Simulation summary

With HSE06, we obtain for stannite-type Cu2ZnGeTe4 (+1.5% uniaxial strain along [100], other dimensions held) a computed smallest direct gap of 0.524 eV, an energy relative to the unstrained cell of 1.312 meV/atom and a uniaxial stress, positive in tension of 1.197 GPa. As measured, unstrained SrRuO3 (Pnma) has an ordered moment of 1.4 μB (for Ru, neutron powder diffraction). Calculations on tetragonal perovskite SrRuO3 (space group No. 140) (-1% uniaxial strain along [001]) with PBEsol yield a density of states within about 0.2 eV of the Fermi level of 0.559 states/eV per atom, a spin polarisation near the Fermi level of -16.59 %, a largest spin moment on one atom of 0.907 μB, an energy relative to the unstrained cell of 1.114 meV/atom and a uniaxial stress, positive in tension of -2.415 GPa. With PBEsol, we obtain for monoclinic AlGa3SbAs3 (space group No. 6) a computed smallest direct gap of 0.149 eV. Calculations on tetragonal W2B (space group No. 140) (+1.5% biaxial strain in the (110) plane, other dimensions held) with WC yield a density of states within about 0.2 eV of the Fermi level of 0.590 states/eV per atom. Calculations on rhombohedral Sc3Ga2N5 (space group No. 166) (on the lattice of Sc3In2N5) with WC yield a computed smallest direct gap of 1.576 eV. Calculations on rhombohedral Na2SiSO6 (space group No. 146) with SevenNet-0 (machine-learned potential) yield a lowest optical phonon at the zone centre (negative if imaginary) of 186.5 cm⁻¹. With HSE12s, we obtain for trigonal Hf3C2N (space group No. 164) a computed band gap of 0.0 eV. Calculations on wurtzite MgSe (space group No. 186) (+1.2% biaxial strain in the (10-10) plane) with PBEsol yield an energy relative to the unstrained cell of 1.413 meV/atom and a mean in-plane stress, positive in tension of 0.750 GPa. Calculations on tetragonal Ti2Pt2InBi (space group No. 122) with PBEsol yield an elastic Debye temperature of 255.7 K. With PET-OMAD-S (machine-learned potential), we obtain for tetragonal Be2SnGeP4 (space group No. 82) a bulk modulus of 80 GPa. With r2SCAN+D3(BJ), we obtain for Sr3Bi2Se6 (space group R-3m) (-0.5% uniaxial strain along [1-100]) an energy relative to the unstrained cell of 0.144 meV/atom and a uniaxial stress, positive in tension of -0.307 GPa. With MACE-MPA-0 (machine-learned potential), we obtain for LiTlZrF6 (space group P312) (-1.5% biaxial strain in the (0001) plane) an energy relative to the unstrained cell of 1.389 meV/atom and a mean in-plane stress, positive in tension of -0.829 GPa. With HSE06, we obtain for KNaMg2Ge4O10F2 (space group C2/m) (on the lattice of KNaMg2Si4O10F2) a computed band gap of 5.7 eV. With PBEsol, we obtain for MoSi2-type Au2Al (space group I4/mmm) (-0.5% biaxial strain in the (001) plane) (remark: without LO-TO splitting) a highest zone-center phonon frequency of 205 cm⁻¹. Calculations on half-Heusler LiMgSb (space group No. 216) with PBEsol yield a bulk modulus of 39 GPa. Measurements on unstrained CaGe2O5 (P-1) find a volume of 11.35 Å³/atom (diffraction). With rigid-ion Morse (force field), we obtain for CaGe2O5 (space group P-1) (-1% biaxial strain in the (100) plane) a volume of 12 Å³ per atom. With DD-r2SCANH, we obtain for Na4OBrI (space group I4mm) a computed smallest direct gap of 5.001 eV. Calculations on Zr2Ge (space group I4/mcm) with r²SCAN yield a formation energy of -0.8 eV per atom. Calculations on Y6LuScO2 (space group Fm-3m) with SevenNet-l3i5 (machine-learned potential) yield a shear modulus (Hill average) of 29.07 GPa, a Young's modulus (Hill average) of 77.17 GPa, an energy of mixing from Y3ScO and Y3LuO in the Pm-3m structure of -0.194 meV/atom, a Poisson's ratio (Hill average) of 0.327, a longitudinal speed of sound in a polycrystal of 4.454 km/s and a transverse speed of sound in a polycrystal of 2.256 km/s. Calculations on Ag2ZnPbS4 (space group I-4) with PBEsol+D3(BJ) yield a lowest optical phonon at the zone centre (negative if imaginary) of 17.72 cm⁻¹. With PET-OMat-S (machine-learned potential), we obtain for MgSn2HgTe4 (space group P2/m) a shear modulus (Hill average) of 14.60 GPa, a Young's modulus (Hill average) of 39.14 GPa, a Poisson's ratio (Hill average) of 0.341, a longitudinal speed of sound in a polycrystal of 3.019 km/s, a transverse speed of sound in a polycrystal of 1.483 km/s and an elastic Debye temperature of 158.8 K. Calculations on monoclinic ScSb3Ga4O12 (space group No. 3) with r²SCAN (remark: doubtful) yield a hole mass (harmonic mean over directions) of 1.274 m_e. With GAM, we obtain for cubic ZrAuIn (space group No. 216) a lowest optical phonon at the zone centre (negative if imaginary) of 138.3 cm⁻¹. Calculations on HfNbPtSe6 (space group P3m1) with r2SCAN+rVV10 yield a density of 7.500 g/cm³, a mean distance to the nearest neighbour of 2.594 Å, a lattice constant a of 3.656 Å, a lattice constant c of 17.98 Å and a mean distance from the Nb site to its 6 nearest neighbours of 2.634 Å. Calculations on triclinic Hf4Pt4ZnHg3 (space group No. 2) with PBEsol yield a bulk modulus of 169 GPa. With r2SCAN+D3(BJ), we obtain for orthorhombic HgSbS3 (space group No. 36) a lowest optical phonon at the zone centre (negative if imaginary) of -87.60 cm⁻¹. Calculations on Al2In2N2PAs (space group Pmm2) (+2% biaxial strain in the (100) plane, other dimensions held) with MACE-MPA-0 (machine-learned potential) (remark: doubtful: it relaxed to a cell whose proportions differ from the given one's by over 8%) yield an energy relative to the unstrained cell of 9.559 meV/atom and a mean in-plane stress, positive in tension of 4.179 GPa. Calculations on tetragonal AgIn (space group No. 129) with LAK yield a formation energy of 0.0 eV per atom. Calculations on AgAlSiS4 (space group I-4) with r²SCAN (remark: without LO-TO splitting) yield a highest zone-center phonon frequency of 508 cm⁻¹. With r2SCAN+rVV10+SOC, we obtain for SrGaAlS4 (space group P4/nbm) a mean electron effective mass of 0.39 electron masses. Calculations on trigonal Si5C (space group No. 156) with LDA yield a volume of 16 Å³ per atom. Calculations on RuAuO3 (space group Pmmm) with r2SCAN+rVV10 yield a volume of 12 Å³ per atom.